When Mg₃Ir₂Ag (space group P4/mmm) is calculated with DFT (r2SCAN), the unit cell dimension a is 3.181 Å, the c lattice constant is 9.296 Å, the density is 9.976 g/cm3, the average nearest-neighbor distance is 2.689 Å and the shortest interatomic distance is 2.644 Å.
When In4Ga3P3As4 (space group Cm) is calculated with DFT (r2SCAN), the unit cell dimension a is 7.140 Å, the unit-cell parameter b is 4.121 Å and the c lattice constant is 23.77 Å.
We ran hybrid DFT (HSE06) on Ga₂BAs₂Sb (space group Imm2) and found that its unit cell dimension a is 3.895 Å, its unit-cell parameter b is 11.63 Å, its c lattice constant is 5.593 Å, its density is 5.532 g/cm3, its average nearest-neighbor distance is 2.246 Å and its shortest interatomic distance is 2.084 Å.
We ran DFT (r2SCAN) on substitutional gallium on the indium site in Fe₇InN₂ (space group Fm3̄m) (1 in 4) and found that its unit cell dimension a is 7.664 Å, its ⟨d⟩ from the doped site to its 12 NNs is 2.665 Å and its relative change in volume per atom is -1.024 %.
We ran DFT (r2SCAN) on Pd2Si (space group P31m) and found that its unit cell dimension a is 6.471 Å and its c lattice constant is 3.501 Å.
When rock-salt InAs (space group Fm-3m) is calculated with DFT (PBEsol), the unit cell dimension a is 5.656 Å.
We ran r²SCAN+D3(BJ) on substitutional phosphorus on the selenium site (site 1 of 5) in Nb₂Mo₂S₃Se₅ (space group Cm) (1 in 15) and found that its unit cell dimension a is 15.81 Å, its unit-cell parameter b is 3.335 Å, its c lattice constant is 11.54 Å, its ⟨d⟩ from the doped site to its 3 NNs is 2.417 Å and its relative change in volume per atom is -0.542 %.
When substitutional chlorine on the selenium site (site 3 of 7) in Zn₈SSe₇ (space group P3m1) (1 in 21) is calculated with DFT (r2SCAN), the unit cell dimension a is 3.988 Å, the c lattice constant is 26.26 Å, the ⟨d⟩ from the doped site to its 4 NNs is 2.580 Å and the relative change in volume per atom is 1.134 %.
We ran DFT (r2SCAN) on Sn substituting for Si in Ge11Si (space group C2) (1 in 4) and found that its unit cell dimension a is 5.670 Å, its unit-cell parameter b is 17.04 Å, its c lattice constant is 5.675 Å, its ⟨d⟩ from the doped site to its 4 NNs is 2.597 Å and its relative change in volume per atom is 1.293 %.
When substitutional tellurium on the selenium site (site 1 of 3) in Hf₂Ti₂S₅Se₃ (space group Pm) (1 in 6) is calculated with r²SCAN+D3(BJ), the unit cell dimension a is 6.199 Å, the unit-cell parameter b is 3.582 Å, the c lattice constant is 12.06 Å, the ⟨d⟩ from the doped site to its 3 NNs is 2.834 Å and the relative change in volume per atom is 2.222 %.
When Cr2Ag2SbS6 (space group C2/m) is calculated with hybrid DFT (HSE06), the unit cell dimension a is 6.295 Å, the unit-cell parameter b is 10.88 Å, the c lattice constant is 7.641 Å, the density is 4.190 g/cm3, the average nearest-neighbor distance is 2.390 Å and the conventional-cell β is 106.3 degrees.
When substitutional mercury on the silver site (5-fold site) in disilver hydrogen phosphate (space group P3₁12) (1 in 6) is calculated with DFT (r2SCAN), the unit cell dimension a is 6.394 Å, the c lattice constant is 8.268 Å, the ⟨d⟩ from the doped site to its 2 NNs is 2.484 Å and the relative change in volume per atom is 3.309 %.
We ran DFT (r2SCAN) on substitutional cobalt on the nickel site in Ba₃NiO₄ (space group R3̄c) (1 in 4) and found that its unit cell dimension a is 7.834 Å, its c lattice constant is 16.69 Å, its ⟨d⟩ from the doped site to its 3 NNs is 1.817 Å and its relative change in volume per atom is 0.267 %.
We ran DFT (PBEsol) on osbornite (titanium(III) nitride) and found that its unit cell dimension a is 4.204 Å. Measurements on it find a = 4.24 Å.
We ran DFT (r2SCAN) on substitutional iodine on the selenium site (site 1 of 2) in Pd₅Se₄ (space group P2₁/c) (1 in 16) and found that its unit cell dimension a is 6.694 Å, its unit-cell parameter b is 4.677 Å, its c lattice constant is 11.27 Å, its ⟨d⟩ from the doped site to its 4 NNs is 2.661 Å and its relative change in volume per atom is 1.603 %.
When substitutional bismuth on the gold site in B11 TiAu (space group P4/nmm) (12.5% Bi) is calculated with DFT (r2SCAN), the unit cell dimension a is 3.372 Å, the c lattice constant is 6.127 Å, the ⟨d⟩ from the doped site to its 14 NNs is 3.081 Å and the relative change in volume per atom is 3.501 %.
When substitutional lead on the indium site (site 3 of 5) in Sr₃ScIn₁₂ (space group P4/mmm) (1 in 24) is calculated with DFT (PBEsol), the unit cell dimension a is 4.700 Å, the c lattice constant is 18.73 Å, the ⟨d⟩ from the doped site to its 12 NNs is 3.402 Å and the relative change in volume per atom is 0.771 %.
When Cu substituting for Fe (4-fold site) in H3Fe2O3Cl (space group R-3m) (1 in 8) is calculated with DFT (r2SCAN), the unit cell dimension a is 6.933 Å, the c lattice constant is 14.30 Å, the ⟨d⟩ from the doped site to its 4 NNs is 2.075 Å and the relative change in volume per atom is -0.225 %.
We ran DFT (PBEsol) on substitutional gallium on the germanium site in MnGe₂ (space group I4/mcm) (1 in 16) and found that its unit cell dimension a is 5.861 Å, its c lattice constant is 4.938 Å, its ⟨d⟩ from the doped site to its 15 NNs is 2.888 Å and its relative change in volume per atom is 0.313 %.
When ScAl₅N₆ (space group P4̄m2) is calculated with DFT (r2SCAN), the unit cell dimension a is 3.143 Å and the c lattice constant is 13.41 Å.
We ran rVV10 on substitutional arsenic on the sulfur site (site 2 of 4) in TaMoS₂Te₂ (space group P3m1) (1 in 12) and found that its unit cell dimension a is 3.483 Å, its c lattice constant is 26.54 Å, its ⟨d⟩ from the doped site to its 3 NNs is 2.638 Å and its relative change in volume per atom is 0.340 %.
We ran DFT (PBEsol) on substitutional hafnium on the holmium site in HoBi₂O₄Cl (space group P4/mmm) (1 in 4) and found that its unit cell dimension a is 3.840 Å, its c lattice constant is 8.741 Å, its ⟨d⟩ from the doped site to its 8 NNs is 2.236 Å and its relative change in volume per atom is -1.122 %.
We ran hybrid DFT (HSE06) on cadmium monoxide (space group P6₃/mmc) and found that its unit cell dimension a is 3.857 Å, its c lattice constant is 4.760 Å, its density is 6.954 g/cm3, its average nearest-neighbor distance is 2.227 Å and its shortest interatomic distance is 2.227 Å. Experimentally, CdO (Fm-3m) has a density of 8.15 g/cm³ (293 K, crystalline).
We ran r²SCAN+D3(BJ) on delta-GaSe (space group P63mc) and found that its unit cell dimension a is 3.754 Å, its c lattice constant is 32.08 Å, its density is 5.045 g/cm3, its average nearest-neighbor distance is 2.443 Å and its avg. interlayer spacing is 8.020 Å. Measurements on it find a = 3.755, c = 31.99 Å (4-layer polytype, crystal structure determination). Measurements on GaSe (phase not stated) find a density of 5.03 g/cm³ (298 K).
When 3R-copper(I) gallium oxide is calculated with DFT (r2SCAN), the unit cell dimension a is 2.974 Å and the c lattice constant is 17.20 Å. In experiments on CuGaO2 (R-3m), a = 2.97, c = 17.17 Å (3-layer polytype, powder).
We ran DFT (r2SCAN) on MgZr₃Ti₂ (space group P4/mmm) and found that its unit cell dimension a is 3.047 Å and its c lattice constant is 13.74 Å.
When Sn substituting for As in In7As2Sb5 (space group C2/m) (1 in 6) is calculated with DFT (r2SCAN), the unit cell dimension a is 7.244 Å, the unit-cell parameter b is 4.209 Å, the c lattice constant is 24.86 Å, the ⟨d⟩ from the doped site to its 6 NNs is 3.037 Å and the relative change in volume per atom is 1.018 %.
When IrNi₃Si₂ (space group Pmc2₁) is calculated with DFT (r2SCAN), the unit cell dimension a is 3.639 Å, the unit-cell parameter b is 6.905 Å and the c lattice constant is 5.520 Å.
We ran DFT (r2SCAN) on In₂Ga₃Al₃P₈ (space group Pm) and found that its unit cell dimension a is 6.834 Å, its unit-cell parameter b is 3.938 Å and its c lattice constant is 13.07 Å.
We ran DFT (PBEsol) on substitutional aluminum on the germanium site (site 2 of 3) in SmMn₆Ge₆ (space group P6/mmm) (1 in 18) and found that its unit cell dimension a is 5.094 Å, its c lattice constant is 8.091 Å, its ⟨d⟩ from the doped site to its 6 NNs is 2.523 Å and its relative change in volume per atom is 0.031 %.
We ran DFT (r2SCAN) on Sc3CuZn3Si2 (space group P31m) and found that its unit cell dimension a is 6.439 Å and its c lattice constant is 4.050 Å.
We ran DFT (r2SCAN) on La3RhNi2Sn3 (space group P-62m) and found that its unit cell dimension a is 7.472 Å, its c lattice constant is 4.190 Å, its density is 8.140 g/cm3, its average nearest-neighbor distance is 2.903 Å and its shortest interatomic distance is 2.800 Å.